First-principles data

| Crystal | Space group | Case | Theory | Result | lab value |
|---|---|---|---|---|---|
| C5FeO5 | C2/c | at 1.5 GPa | HSE06+D3(BJ) | computed minimum direct band gap 4.807 eV | - |
| Ti3TaMn4 | C2/m | - | GGA-PBEsol | B0 214 GPa | - |
| Sn4S5Te3 | P3m1 | -1% uniaxial strain along [1-100] | r2SCAN+D3(BJ) | average transverse strain 0.355 % | - |
| Ta3Ti2W3 | Immm | - | GGA-PBEsol | V/N 16.5 Å^3/atom | - |
| NbZrSe2Te2 | C2/m | - | r2SCAN+D3(BJ) | lowest q = 0 optical phonon frequency ν_opt (minus sign if imaginary) 78.46 cm⁻¹ | - |
| Ag4Mg5Tl | P4/mmm | +3% biaxial strain in the (001) plane | r²SCAN | optical reflectivity at a wavelength of 589 nm 82.76 %; real refractive index (589 nm) 1.108; extinction coefficient k at 589 nm 4.612; real refractive index (193 nm) 0.540; extinction coefficient k at 193 nm 1.368 | - |
| Mn2AgAl3 | P4/mmm | - | PBEsol+SOC | DOS within ~0.2 eV of EF 0.500 states/eV per atom; largest atomic spin magnetic moment 2.083 μB; maximum magnitude of the site-projected orbital moment 0.030 μB | - |
| MnCo4Ge6 | I-42m | - | HSE | computed VBM–CBM gap 0.00 eV | - |
| WNi4Al3 | I4/mmm | - | GGA-PBEsol | V/N 12.3 Å^3/atom | - |
| InGa4AlP6 | Pmm2 | - | HSE | unit-cell parameter a 3.909 Å; unit cell dimension b 3.911 Å; unit-cell parameter c 16.65 Å; volumetric mass density 3.958 g/cm^3; ⟨dNN⟩ 2.385 Å | - |
| Co4PdNi | Amm2 | - | SOGGA | net magnetization 1.29 μ_B/atom | - |
| CsPbF3 | R3c | - | r²SCAN | V/N 22.0 Å^3/atom | volume 21.84 Å³/atom (diffraction) |
| BaAuP | P-6m2 | +1.5% uniaxial strain along [0001] | LDA | V/N 24.6 Å^3/atom | - |
| Cs2Rb2KCuAs2 | R-3m | - | GGA-PBEsol | formation energy from the elements -0.28 eV/atom | - |
| BaLaPd2P2 | P-3m1 | -3.6% biaxial strain in the (0001) plane | r²SCAN | strain perpendicular to the (0001) plane 2.732 % | - |
| CoGe2 | Cmce | +2% uniaxial strain along [100], other dimensions held | CHGNet 0.3.0 (machine-learned potential) | elastic strain energy 2.550 meV per atom; uniaxial stress (tension positive) 2.078 GPa | - |